formula	space group	case	theory	result	experiment
NaLiGeO3	C2, #5	-	DFT-r2SCAN	ρ_calc 3.35 g cm⁻³; energy above the convex hull of competing phases 40 meV/atom; atomisation energy per atom 4.51 eV/atom	-
CsAgFe2Te4	P2	-	r2SCAN+rVV10	site magnetic moment (max.) 3.40 μ_B; saturation magnetization 0.00 T; lowest energy among non-FM spin configurations, referenced to FM -301.5 meV per magnetic atom	-
CsScMo2O8	P-3m1, #164	without spin polarization	DFT-r2SCAN	ρ_calc 3.47 g cm⁻³; atomisation energy per atom 5.82 eV/atom	-
rock-salt YAs	Fm-3m, #225	-	DFT-PBE	cell volume per atom 24.7 Å^3/atom	volume = 24.21 Å³/atom (diffraction)
Na5AuSb2	R-3m, #166	-	the learned potential PET-MAD	energy of the lowest competing structure found relative to the crystal (both relaxed with a machine-learned potential only) 0.0 meV/atom	-
Li2GeP2	I-42d, #122	-	DFT-HSE06	formation energy -0.48 eV/atom	-
Co2NiPdN	P4/mmm, #123	-	DFT-PBE	site magnetic moment (max.) 1.53 μ_B; saturation magnetization 0.88 T; magnitude of the spin polarisation of the Fermi-level density of states 76 %; lowest energy among non-FM spin configurations, referenced to FM 40 meV per magnetic atom	-
V2CN	R-3m, #166	-	DFT-r2SCAN	B0 282 GPa	-
RuSbAs	P21/c, #14	-	DFT-r2SCAN	cell volume per atom 19.1 Å^3/atom	-
K2B11C	I4mm	-	DFT-r2SCAN	ρ_calc 2.41 g cm⁻³; energy above the convex hull of competing phases 5 meV/atom; atomisation energy per atom 5.66 eV/atom; density of states at the Fermi level 0.13 per eV per atom	-
Cs2Au4Be	F-43m, #216	-	DFT-r2SCAN	total magnetic moment per atom 0.00 Bohr magnetons per atom	-
Ru2MnPb	Fm-3m	-	a learned potential, on a structure that the potential relaxed and DFT didn't	V_MLIP (MLIP-relaxed geometry, not DFT-relaxed) 15.45 Å^3/atom; MLIP formation energy (MLIP-relaxed structure, no DFT relaxation) 0.161 eV/atom; MLP-predicted formation energy with respect to competing phases for a structure relaxed by the MLP only, without DFT 188 meV/atom	-
Cs3PO3S	P213	-	DFT-r2SCAN	ρ_calc 4.17 g cm⁻³; energy above the convex hull of competing phases 26 meV/atom; atomisation energy per atom 4.19 eV/atom	-
BaSn(BO3)2	R-3	-	DFT-PBE	formation energy -2.39 eV/atom	-
GdRu2P2	I4/mmm	-	DFT-r2SCAN	total magnetic moment per atom 0.00 Bohr magnetons per atom	-
CsOsO3F3	R3, #146	-	r2SCAN+rVV10	total magnetic moment per atom 0.00 Bohr magnetons per atom	-
VF3	Fd-3m	-	a test of r2SCAN's magnetic order (no splitting calculated)	HSE06-calculated average altermagnetic (AM) splitting of opposite-spin bands 0.000 eV	-
LiYTeSe	R3m, #160	-	DFT-HSE06	theoretical VBM–CBM gap 1.79 eV	-
Cs2LaIO6	Fm-3m, #225	-	r2SCAN+rVV10	ρ_calc 6.37 g cm⁻³; energy above the convex hull of competing phases 7 meV/atom; atomisation energy per atom 4.30 eV/atom	-
NiCoO(PO4)	Imma, #74	-	DFT-r2SCAN	total magnetic moment per atom 0.00 Bohr magnetons per atom	-
CuGeF7	Imma, #74	-	DFT-r2SCAN	cell volume per atom 12.7 Å^3/atom	-
BaNi5Si3	Cmcm, #63	-	DFT-r2SCAN	cell volume per atom 14.6 Å^3/atom	-
Rb4Fe3Cl12	R-3m, #166	-	r2SCAN+U+rVV10	cell volume per atom 25.1 Å^3/atom	-
KFe2Te3	P21/m, #11	-	DFT-HSE06	theoretical VBM–CBM gap 1.42 eV	-